Calculated properties

formula; symmetry; system; method; remark; result; measured
Sc₂TiN₃; I4/mmm, no. 139; boron-for-nitrogen substitution (next to 5 Sc and 1 Ti), 1 in every 15 substituted; rev-vdW-DF2; -; density of states within about 0.4 eV of the Fermi energy 0.192 states/eV per atom; -
HfTaAl₄; F4̄3m, no. 216; zirconium-for-hafnium substitution, 1 in every 4 substituted; DFT (PBEsol); -; density of states within about 0.4 eV of the Fermi energy 0.460 states/eV per atom; -
Mg4PtSi2; R-3m; Zn substituting for Pt, 1 in 4; HSEsol; -; density of states within about 0.4 eV of the Fermi energy 0.261 states/eV per atom; -
TaSnSSe₃; -; bismuth-for-selenium substitution (next to 1 Sn and 2 Ta) in a sheet, dopant: Bi, 8.33%; hybrid DFT (HSE06); -; density of states within about 0.4 eV of the Fermi energy 0.142 states/eV per atom; -
Nb₄SiC₂P; P6̄m2, no. 187; -; HLE17; -; density of states within about 0.4 eV of the Fermi energy 0.367 states/eV per atom; -
CrPd₁₄Te; P4/mmm, no. 123; neutral palladium vacancy (site 5 of 5), periodic cell with 32 atoms; hybrid DFT (HSE06); -; "density of states within about 0.4 eV of the Fermi energy 0.624 states/eV per atom; spin polarisation in the vicinity of the Fermi level 37.12 %; net spin magnetization integrated over the cell 3.329 Bohr magnetons; largest on-site spin moment 3.671 Bohr magnetons"; -
Sr₅Cu₃; Fmmm, no. 69; neutral copper vacancy (9-fold site), periodic cell with 32 atoms; hybrid DFT (HSE06); -; density of states within about 0.4 eV of the Fermi energy 0.616 states/eV per atom; -
CrPt6Au; P4/mmm; -; DFT (PBEsol); -; "density of states within about 0.4 eV of the Fermi energy 1.095 states/eV per atom; spin polarisation in the vicinity of the Fermi level 31.38 %; largest on-site spin moment 2.172 Bohr magnetons"; -
Mg₇Au; Fm3̄m, no. 225; manganese-for-magnesium substitution (next to 12 Mg), 1 in every 56 substituted; DFT (PBEsol); doubtful; "density of states within about 0.4 eV of the Fermi energy 0.483 states/eV per atom; net spin magnetization integrated over the cell 1.825 Bohr magnetons"; -
LaPdCd; P31m, no. 157; neutral cadmium vacancy, periodic cell with 27 atoms; DFT (PBEsol); -; density of states within about 0.4 eV of the Fermi energy 0.716 states/eV per atom; -
Sc4SnC2Se; P-6m2; neutral Sn-on-Se antisite, 32-atom cell; DFT (PBEsol); -; density of states within about 0.4 eV of the Fermi energy 0.311 states/eV per atom; -
Ta₂W₃C₅; P6̄m2, no. 187; neutral interstitial carbon, periodic cell with 40 atoms; DFT (PBEsol); -; density of states within about 0.4 eV of the Fermi energy 0.319 states/eV per atom; -
A15 Nb₃Ir; -; -; SOGGA11; doubtful: the average over energy may be far from the value at the Fermi level itself, and can even change the other way; density of states within about 0.4 eV of the Fermi energy 0.744 states/eV per atom; -
Al₅N₄P; I4̄m2, no. 119; neutral interstitial nitrogen, periodic cell with 50 atoms; r²SCAN+rVV10; -; density of states within about 0.4 eV of the Fermi energy 0.057 states/eV per atom; -
IrCo2Al4; R-3m; neutral Co-on-Ir antisite, 28-atom cell; hybrid DFT (HSE06); -; density of states within about 0.4 eV of the Fermi energy 0.446 states/eV per atom; -
Zr₃TaTe₈; R3̄m, no. 166; neutral tellurium vacancy (next to 3 Zr), periodic cell with 24 atoms; optB88-vdW; -; density of states within about 0.4 eV of the Fermi energy 0.573 states/eV per atom; -
Cu2SiSe3; Imm2; Sb substituting for Se (next to 3 Cu and 1 Si), 1 in 15; DFT-LDA; -; density of states within about 0.4 eV of the Fermi energy 0.212 states/eV per atom; -
W₂Sb₃; C2/m, no. 12; -; DFT (PBEsol); -; density of states within about 0.4 eV of the Fermi energy 0.491 states/eV per atom; -
Ta₃RhCo₈; P2/m, no. 10; niobium-for-tantalum substitution (next to 10 Co and 2 Rh), 1 in every 6 substituted; DFT (PBEsol); -; density of states within about 0.4 eV of the Fermi energy 1.036 states/eV per atom; -
Hf3C2Sb; P63/mmc; neutral Sb-on-Hf antisite (3-fold site), 48-atom cell; HSE03; -; density of states within about 0.4 eV of the Fermi energy 0.290 states/eV per atom; -
rhombohedral perovskite LaCoO₃; -; -; DFT (PBEsol); -; density of states within about 0.4 eV of the Fermi energy 0.672 states/eV per atom; -
Sc₂MnGe₂; P4/mbm, no. 127; copper-for-manganese substitution, 1 in every 6 substituted; DFT (PBEsol); not the ground state; "density of states within about 0.4 eV of the Fermi energy 0.744 states/eV per atom; spin polarisation in the vicinity of the Fermi level -27.03 %; net spin magnetization integrated over the cell 12.18 Bohr magnetons; largest on-site spin moment 2.958 Bohr magnetons"; -
TiAg₂Al₉; P4/mmm, no. 123; zinc-for-silver substitution, 1 in every 8 substituted; DFT (r2SCAN); -; density of states within about 0.4 eV of the Fermi energy 0.386 states/eV per atom; -
Ta2Mo3S5Se5; P1; -; vdW-DF2; -; density of states within about 0.4 eV of the Fermi energy 0.419 states/eV per atom; -
Sr₃Si₅; P31m, no. 157; -; DFT (PBEsol); -; density of states within about 0.4 eV of the Fermi energy 0.329 states/eV per atom; -
Ni; R3̄m, no. 166; -; hybrid DFT (HSE06); doubtful: the run may have ended in a false, metastable or unconverged electronic or spin state; "density of states within about 0.4 eV of the Fermi energy 0.370 states/eV per atom; spin polarisation in the vicinity of the Fermi level -42.56 %; largest on-site spin moment 1.076 Bohr magnetons"; Ni (Fm-3m): ordered moment 0.6 μB (for Ni, reduced to saturation at 0 K)
Pt₆ZnSb; P4/mmm, no. 123; -; DFT (r2SCAN); -; density of states within about 0.4 eV of the Fermi energy 0.480 states/eV per atom; -
ZrRu6P4; P-6m2; -; hybrid DFT (HSE06); -; density of states within about 0.4 eV of the Fermi energy 0.268 states/eV per atom; -
La₂RhCo₃As₄; C222, no. 21; gallium-for-arsenic substitution (site 1 of 3), 1 in every 12 substituted; DFT (r2SCAN); -; "density of states within about 0.4 eV of the Fermi energy 0.595 states/eV per atom; spin polarisation in the vicinity of the Fermi level -0.01 %; net spin magnetization integrated over the cell 3.861 Bohr magnetons; largest on-site spin moment 1.413 Bohr magnetons"; -
Ag₃Pd₃Cd₂; Fmmm, no. 69; -; DFT (PBEsol); -; density of states within about 0.4 eV of the Fermi energy 0.257 states/eV per atom; -
CrCo₅As; P4/mmm, no. 123; rhodium-for-cobalt substitution (12-fold site), 1 in every 20 substituted; TM; doubtful; "density of states within about 0.4 eV of the Fermi energy 1.017 states/eV per atom; spin polarisation in the vicinity of the Fermi level -55.00 %; net spin magnetization integrated over the cell 6.799 Bohr magnetons; largest on-site spin moment 1.589 Bohr magnetons"; -
Ag₅CuSn₂; Fmm2, no. 42; neutral copper vacancy, periodic cell with 32 atoms; OFR2; -; density of states within about 0.4 eV of the Fermi energy 0.294 states/eV per atom; -